Calculated properties

With HSE06+D3, we obtain for Sn2Sb2Se5 [P-3m1] a mean atomic volume of 25.8 Å^3/atom.

Calculations on Mg3(PO4)2 [R-3m] with r2SCAN yield a mean atomic volume of 9.8 Å^3/atom. As measured, Mg3(PO4)2 (P21/c) has a volume of 10.99 Å³/atom (diffraction).